DFT results

We ran DFT-PBE on Hf3N2 (space group R3m) and found that its density is 13.38 g/cm³, its mean distance to the closest neighbouring atom is 2.254 Å, its cell length a is 3.189 Å, its c-axis length is 23.82 Å and its d$_{avg}$ (Hf site to first-shell neighbours) is 2.272 Å.

We ran DFT-PBE on CdNiO$_2$ (space group Fd-3m, cubic) and found that its density is 7.414 g/cm³, its mean distance to the closest neighbouring atom is 2.199 Å, its cell length a is 8.995 Å and its mean Cd-site bond distance (CN = 6) is 2.364 Å.

We ran DFT-PBE on ordered Hf$_{0.5}$Zr$_{0.5}$C (space group R-3m, rhombohedral) and found that its DOS within ~0.2 eV of E$_F$ is 0.143 states/eV per atom.

When kyawthuite (BiSbO4) (space group C2/c) (+1% biaxial strain in the (001) plane) is calculated with PET-OMat-S (machine-learned potential), the energy relative to the unstrained structure is 1.809 meV atom⁻¹ and the average in-plane normal stress (+ tensile, − compressive) is 2.000 GPa.

As measured, unstrained Pd (Fm-3m) has a volume of 14.71 Å³/atom (diffraction). When fcc palladium (-2% biaxial strain in the (001) plane) is calculated with MEAM (force field), the average volume per atom is 15 Å^3/atom.

We ran DFT-PBEsol on a 2D form of tungsten disulfide (WS$_2$) (+1.2% biaxial strain in its plane) and found that its energy relative to the unstrained structure is 4.189 meV atom⁻¹ and its average in-plane stress σ$_{2D}$ (+ tensile, − compressive) is 2.144 N/m.

When a 2D form of TiSnTaSe$_6$ (on the lattice of TiSnTaS6) is calculated with WC, the DOS within ~0.2 eV of E$_F$ is 0.247 states/eV per atom.

When MgPb$_2$S$_2$Se (space group Immm, orthorhombic) (-2.4% biaxial strain in the (001) plane) is calculated with PET-MAD-S 1.6 (machine-learned potential), the average volume per atom is 24 Å^3/atom.